Computed values

triclinic Cu7O19V6 (No. 2) / r2SCAN+U / B0 134 GPa
rhombohedral La2O (No. 166) / rev-vdW-DF2 / mean atomic volume 25 Å3/atom
orthorhombic LiNd2S3 (No. 71) / DFT (r2SCAN) / minimum principal-axis plasma energy ħω_p,min 3.04 eV / intermediate-to-maximum principal plasma frequency ratio 0.87 / flat-surface absorptance averaged over the solar spectrum 62 % / light transmittance τv of a layer of thickness 10 nm under daylight illumination 87 % / Q_LSP (−ε′/ε″) at 633 nm 0.00 / R at 633 nm 8 %
CdZn2S3 (Cc) / hybrid DFT (HSE06) / calculated minimum direct energy gap 2.82 eV
stannite-type CuGaSe4Zn2, temperature: 600, bands: hse06, carriers: holes, doping: 19 / strained cells' stresses (r2SCAN) / longitudinal elastic modulus (AMSET input) 110 GPa
cubic CdIn3Li4 (211) (No. 229) / r2SCAN+rVV10 / work function φ 3.7 eV
orthorhombic Na5O4Y (015) (No. 71) / DFT (r2SCAN) / surface formation energy 0.6 J m⁻²
monoclinic AgP3S6 (No. 13) / DFT (r2SCAN) / mean atomic volume 23 Å3/atom
rhombohedral HgSSeZn (No. 160) / DFT (r2SCAN) / mean atomic volume 24 Å3/atom
AlNbO4 (P2/c), temperature: 300, grain: 20 / hybrid DFT (HSE06) / lattice part of the thermal conductivity parallel to c at 300 K (Boltzmann transport theory, HSE06 hybrid DFT) 12.63 W/m·K; vs expt.: AlNbO4 (C2/m): thermal conductivity = 2 W/(m K) (polycrystal, 90.6% dense, 298 K, laser flash with DSC heat capacity)
Sr2RhO4 (I4/mmm) / r2SCAN+DMFT at 600 K with no U on the anions, paramagnetic, from the conductivity under 0.5 eV / ħω_p (DMFT, σ(ω) integrated from 0 to 0.5 eV) 2.21 eV
hexagonal Laves phase Al2Hf / r2SCAN+rVV10 / G-modulus 103 GPa / Young's modulus 244 GPa
tetragonal LaNbSi (No. 129) / r2SCAN+rVV10 / E_form -0.6 eV/atom
Y2Ge (P-62m) / r2SCAN+rVV10 / magnetization M 0.7 μ_B/atom
xenotime-type AsO4Sc / r2SCAN0 / mean atomic volume 11 Å3/atom
cubic Ir7Si6Y4 (No. 229) / DFT (r2SCAN) / E_form -1.1 eV/atom